{"compound": "In5Ir2La4", "space_group": "P2/m, No. 10", "method": "r2SCAN", "elastic constant (C11) [GPa]": 102, "elastic constant (C12) [GPa]": 41.5, "elastic constant (C13) [GPa]": 44.9, "elastic constant (C22) [GPa]": 80.7, "elastic constant (C23) [GPa]": 53.6, "elastic constant (C33) [GPa]": 94.6}
{"compound": "O5PPt", "space_group": "C2/c, No. 15", "method": "HSE06", "calculated band gap [eV]": 0.00}
{"compound": "TlTaS2", "space_group": "P63/mmc", "method": "r2SCAN+rVV10", "nearest neighbours (Ta–S) [Å]": 2.48, "nearest neighbours (Tl–S) [Å]": 3.28}
{"compound": "AlBaBiS4", "space_group": "P2_1/m, No. 11", "method": "r2SCAN+rVV10", "electron density of states mass [m_e]": 1.5, "effective density of conduction states at 300 K [per cm³]": 4.8e+19, "distance to the next conduction band [eV]": 0.28, "hole mass [m_e]": 1.2, "hole density of states mass [m_e]": 2.8, "effective density of valence states at 300 K [per cm³]": 1.2e+20}
{"compound": "AlCa2Ir4Si3", "space_group": "P-4m2, No. 115", "method": "r2SCAN", "absorption of a small sphere in water (400 to 700 nm) [μm²/μm³]": 18, "absorption of a small sphere in water (700 to 1350 nm) [μm²/μm³]": 5.8}
{"compound": "TiOF2", "space_group": "C2221", "method": "r2SCAN", "mean Bader basin volume (Ti) [Å³]": 6.9, "mean Bader basin volume (O) [Å³]": 15.2, "mean Bader basin volume (F) [Å³]": 13.8}
{"compound": "Cs3LaPu2Se6", "space_group": "C2/m, No. 12", "method": "r2SCAN+rVV10", "mean Bader charge (Cs) [e]": 0.77, "mean Bader charge (La) [e]": 1.85, "mean Bader charge (Pu) [e]": 1.75, "mean Bader charge (Se) [e]": -1.28}
{"compound": "beta-Ni3Sb", "space_group": "Fm-3m, No. 225", "method": "r2SCAN", "mean Bader charge (Ni) [e]": -0.09, "mean Bader charge (Sb) [e]": 0.27}
{"compound": "B19 MoPt", "method": "r2SCAN", "mean interband ε2 from 800 to 2500 nm": 44}
{"compound": "Br6O10Pb13", "space_group": "C2/c, No. 15", "method": "HSE06", "calculated least direct gap [eV]": 2.96, "calculated band gap with spin-orbit coupling [eV]": 2.84, "calculated least direct gap with spin-orbit coupling [eV]": 2.86}
{"compound": "CrIr5", "space_group": "P-62m, No. 189", "method": "r2SCAN", "mean Bader charge (Cr) [e]": 1.10, "mean Bader charge (Ir) [e]": -0.22}
{"compound": "YCo3Sn2", "space_group": "P6/mmm", "method": "r2SCAN", "resistivity times mean free path along worst axis [×10⁻¹⁶ Ω m²]": 27.2}
{"compound": "MnSe8Ti4", "space_group": "C2/m, No. 12", "method": "r2SCAN", "elastic constant (C46) [GPa]": -4.2}
{"compound": "As2CeO8Rb3", "space_group": "P-3m1, No. 164", "method": "r2SCAN+U", "volume [Å³/atom]": 18.1}
{"compound": "Ag4BrClF2", "space_group": "Pmmn, No. 59", "method": "r2SCAN shifted to the HSE06 gap", "refractive index at long wavelengths": 2.02, "electronic permittivity": 4.08, "refractive index at 589 nm": 2.12, "birefringence at long wavelengths": 0.095, "birefringence at 589 nm": 0.120, "onset of direct absorption at 1 per μm [eV]": 2.82}
{"compound": "Mo2GaC", "space_group": "C2/m", "method": "r2SCAN", "remark": "metallic, and in good metals electrons carry most of the heat", "bulk over shear modulus": 2.05, "longitudinal sound speed [km/s]": 6.23, "transverse sound speed [km/s]": 3.39, "mean sound speed [km/s]": 3.78, "Debye temperature [K]": 475, "minimum lattice thermal conductivity [W/(m K)]": 1.3}
{"compound": "As4La3Zr", "space_group": "Cmmm, No. 65", "method": "r2SCAN+rVV10", "bulk modulus [GPa]": 83}
{"compound": "In5Mn", "space_group": "I4/mcm, No. 140", "method": "r2SCAN", "states at the Fermi level per eV per atom of its element (Mn 3d)": 0.68, "states at the Fermi level per eV per atom of its element (In 5s)": 0.085, "states at the Fermi level per eV per atom of its element (In 5p)": 0.32}
{"compound": "As3LaNi4", "space_group": "P4/mmm, No. 123", "method": "r2SCAN", "shear modulus [GPa]": 29.7, "Young's modulus [GPa]": 81.1, "Poisson ratio": 0.36, "density [g/cm³]": 7.79, "hydrostatic bulk modulus [GPa]": 82.8, "universal anisotropy index": 4.1}
{"compound": "Cl8Fe2Pu", "space_group": "C2/m, No. 12", "method": "r2SCAN+U+rVV10", "formation energy [eV/atom]": -1.49}
{"compound": "GaMo4S8", "space_group": "R3m", "method": "r2SCAN", "elastic constant (C11) [GPa]": 178, "elastic constant (C12) [GPa]": 62.5, "elastic constant (C13) [GPa]": 53.8, "elastic constant (C33) [GPa]": 183, "elastic constant (C44) [GPa]": 50.0, "elastic constant (C14) [GPa]": 4.3}
{"compound": "CdO", "space_group": "R3m", "method": "r2SCAN", "mean Bader basin volume (Cd) [Å³]": 17.7, "mean Bader basin volume (O) [Å³]": 14.9}
{"compound": "C5H5AuClNO", "space_group": "P-1, No. 2", "method": "r2SCAN+rVV10", "hole mass (at 6° from c) [m_e]": 4.2, "hole mass (at 8° from the normal to the bc plane) [m_e]": 15}
{"compound": "AlCrF6In", "space_group": "C2, No. 5", "method": "r2SCAN+U", "other spins edge below the valence band top [eV]": 1.66, "other spins edge above the conduction band bottom [eV]": 0.40}
{"compound": "As2Se4Sn", "space_group": "Cmcm, No. 63", "method": "r2SCAN", "electrons per atom (filled shells, Se 4p)": 4.3, "band centre from the valence band top (filled shells, Se 4p) [eV]": -2.85}
{"compound": "La2PtTe", "space_group": "P6_3/mmc, No. 194", "method": "r2SCAN+rVV10", "resistivity times mean free path along worst axis [×10⁻¹⁶ Ω m²]": 123}
{"compound": "GaZr2", "space_group": "P6_3/mmc, No. 194", "observed": "GaZr2 (I4/mcm): formation enthalpy -160 kJ/mol, or -0.553 eV per atom (give or take 0.022, by direct synthesis calorimetry)", "method": "r2SCAN", "formation energy [eV/atom]": -0.49}
{"compound": "AgBaSb2", "space_group": "P4/nmm, No. 129", "method": "r2SCAN+rVV10", "unscreened plasma energy of free electrons [eV]": 3.86, "least unscreened plasma energy over polarisations [eV]": 1.03, "lowest plasmon [eV]": 11.65, "sunlight absorbed by an opaque piece [%]": 46, "daylight through a 10 nm film [%]": 68, "width of hyperbolic range [eV]": 1.12}
{"compound": "Ag4O5Te", "space_group": "C2/c, No. 15", "method": "r2SCAN", "field gradient Vzz (Te) [×10²¹ V/m²]": -9.15, "field gradient's asymmetry (Te)": 0.78}
{"compound": "C8H16F4O2Te", "space_group": "P-1, No. 2", "method": "HSE06", "calculated least direct gap [eV]": 5.90, "calculated band gap with spin-orbit coupling [eV]": 5.69, "calculated least direct gap with spin-orbit coupling [eV]": 5.77}
{"compound": "Fe2K4O5", "space_group": "P2_1/c, No. 14", "method": "r2SCAN+U", "electron mass (along c) [m_e]": 6.9}
{"compound": "InPd4Pt4", "space_group": "I4/mmm, No. 139", "method": "r2SCAN", "electrons per atom (filled shells, In 5p)": 2.0, "band centre from the Fermi level (filled shells, In 5p) [eV]": -4.00}